Simulation summary

Task: estimate the vdW-DF result for AlB₅N₆ (Amm2, orthorhombic).
Answer: cell volume per atom 10.5 A^3/atom

Task: estimate the PBE+D3(BJ) result for Cd2ZnS2Se (P3m1).
Answer: cell volume per atom 24.5 A^3/atom

Task: estimate the MACE-MPA-0+D3(BJ) (machine-learned potential) result for AlBiO3 (R-3).
Answer: cell volume per atom 13.9 A^3/atom

Q: What does CHGNet 0.3.0 (machine-learned potential) give for Mo₂N (dimolybdenum nitride) (I4₁/amd, tetragonal) (uniaxial strain ∥ [001]: +2%)?
A: The cell volume per atom is 12.2 A^3/atom.
Experiment gives unstrained Mo2N (I41/amd) a volume of 11.76 Å³/atom (diffraction).